PBEsol0 run on ScGa2AlO6 (space group R3) finished: computed Eg = 6.65 eV
PET-MAD-S 1.6+D3(BJ) (machine-learned potential) run on α-cristobalite SiO2 (space group P41212), +2.4% uniaxial strain along [100] finished: V/N = 14.1 A^3/atom [observed: unstrained SiO2 (P41212): volume = 14.11 Å³/atom (10 K, diffraction)]
DFT (PBE) run on indium gold oxide InAuO (space group Cmme, #67), biaxial ε∥ = -2.25%, (001) plane (remark: doubtful) finished: minimum distance from In to its nearest neighbors = 2.385 Å, first-shell In bond distance (max.) = 2.385 Å
revPBE run on La2PdNiGa4 (space group Amm2), +1% uniaxial strain along [010] finished: density of states within about 0.2 eV of the Fermi energy = 0.691 states/eV per atom, ΔE vs. the undeformed cell = 0.884 meV/atom, uniaxial stress σ (positive in tension) = 1.117 GPa
HSE06@PBE run on strontium hafnium zirconium oxide Sr2HfZrO6 (space group P4/mmm, #123), same cell size and shape as Ba2HfZrO6 finished: computed Eg = 5.21 eV
DFT (PBE) run on strontium titanium molybdenum oxide Sr2TiMoO6 (space group P4/mmm, #123) finished: computed Eg = 0.00 eV
DFT-LDA run on nickel gallium nitride Ni3GaN (space group Pm-3m, #221), same cell size and shape as Mn3GaN finished: computed Eg = 0.00 eV
rev-vdW-DF2 run on ordered SnS0.25Se0.75 (space group Pm, #6), uniaxial strain ∥ [001]: +2% finished: length of lattice vector a = 4.415 Å, b = 4.154 Å, length of lattice vector c = 11.82 Å, theoretical density = 5.699 g/cm^3, mean NN distance = 2.744 Å, minimum distance from Sn to its nearest neighbors = 2.642 Å